Calculated properties

## Se6Sn2Zr in P-31m, #162
DFT-LDA results
DOS within ~0.2 eV of EF: 0.209 states/eV per atom

## CaIn2Rh in Cmcm, #63
vdW-DF results
DOS within ~0.2 eV of EF: 0.523 states/eV per atom

## Au4CoGa in Cmmm, #65
r2SCAN+rVV10 results
DOS within ~0.2 eV of EF: 0.318 states/eV per atom
spin polarization ratio near the Fermi energy: -6.11 %
largest atomic spin magnetic moment: 1.942 μ_B

## ReTa4 in I4/m, #87, at 15 GPa
WC results
DOS within ~0.2 eV of EF: 0.750 states/eV per atom

## BaRu2Ga5 in Immm
r²SCAN results
DOS within ~0.2 eV of EF: 0.495 states/eV per atom

## Mn3Sn in P63/mmc
GGA-PBEsol results
DOS within ~0.2 eV of EF: 1.042 states/eV per atom
spin polarization ratio near the Fermi energy: 23.21 %
largest atomic spin magnetic moment: 1.660 μ_B
expt.: ordered moment = 3 μB (for Mn, by neutron diffraction)

## GeNiPrRhSb in P4/nmm, #129
PBEsol+SOC results
DOS within ~0.2 eV of EF: 2.093 states/eV per atom
largest atomic spin magnetic moment: 1.863 μ_B
magnitude of the largest atomic orbital magnetic moment: 1.772 μ_B

## IrV5 in Cmmm, #65, -1.5% biaxial strain in the (100) plane
GGA-PBEsol results
DOS within ~0.2 eV of EF: 0.739 states/eV per atom
elastic strain energy: 6.941 meV atom⁻¹
average in-plane stress (tensile positive): -5.871 GPa

## As2La2Ni2SiSn in P4mm, #99
GGA-PBEsol results
DOS within ~0.2 eV of EF: 0.616 states/eV per atom

## W4Ir2PtAg in Pmm2, +1% biaxial strain in the (001) plane, other dimensions held
GGA-PBEsol results
DOS within ~0.2 eV of EF: 0.542 states/eV per atom
elastic strain energy: 6.894 meV atom⁻¹
average in-plane stress (tensile positive): 7.407 GPa

## Ag4Au5Zn in P2/m, #10, -0.5% uniaxial strain along [100]
GGA-PBEsol results
DOS within ~0.2 eV of EF: 0.281 states/eV per atom
elastic strain energy: 0.179 meV atom⁻¹
tension-positive uniaxial stress: -0.585 GPa

## InPt2 in P63/mmc, #194, -2% biaxial strain in the (0001) plane
r²SCAN results
DOS within ~0.2 eV of EF: 0.237 states/eV per atom
elastic strain energy: 18.53 meV atom⁻¹
average in-plane stress (tensile positive): -9.078 GPa

## Mo2Al3 in I4/mmm, at 1.5 GPa
GGA-PBEsol results
DOS within ~0.2 eV of EF: 0.532 states/eV per atom

## CrN3TiV in P3m1, #156
SCAN results
DOS within ~0.2 eV of EF: 0.434 states/eV per atom
spin polarization ratio near the Fermi energy: 30.73 %
largest atomic spin magnetic moment: 2.699 μ_B

## CoV5 in Cmmm, #65, +1.5% biaxial strain in the (001) plane
GGA-PBEsol results
DOS within ~0.2 eV of EF: 0.931 states/eV per atom
elastic strain energy: 4.166 meV atom⁻¹
average in-plane stress (tensile positive): 3.641 GPa

## Pd6SiC2 in P-6, on the lattice of Ti6SiC2
r2SCAN+rVV10 results
DOS within ~0.2 eV of EF: 0.258 states/eV per atom

## GaNiSc in P-62m, #189
SCAN results
remark: doubtful
DOS within ~0.2 eV of EF: 0.683 states/eV per atom

## In3Te4 in R-3m, +1.5% uniaxial strain along [0001]
r2SCAN+D3(BJ) results
DOS within ~0.2 eV of EF: 0.190 states/eV per atom
elastic strain energy: 0.670 meV atom⁻¹
tension-positive uniaxial stress: 0.433 GPa

## MgZrAu in P4/nmm
rev-vdW-DF2 results
DOS within ~0.2 eV of EF: 0.348 states/eV per atom

## IrTe3Y4 in Cmmm, #65
GGA-PBEsol results
DOS within ~0.2 eV of EF: 0.664 states/eV per atom

## Mo7Ni3 in C2/m, on the lattice of Fe7Ni3
HSE results
DOS within ~0.2 eV of EF: 0.469 states/eV per atom

## MnO6Sr2Ta in Fm-3m, #225
GGA-PBEsol results
DOS within ~0.2 eV of EF: 0.238 states/eV per atom
spin polarization ratio near the Fermi energy: -97.16 %
largest atomic spin magnetic moment: 1.897 μ_B

## orthorhombic PdSi, at 4.5 GPa
optPBE-vdW results
DOS within ~0.2 eV of EF: 0.252 states/eV per atom

## Pd5Mn in Cmmm
DFT-LDA results
DOS within ~0.2 eV of EF: 1.191 states/eV per atom
spin polarization ratio near the Fermi energy: 10.88 %
largest atomic spin magnetic moment: 3.990 μ_B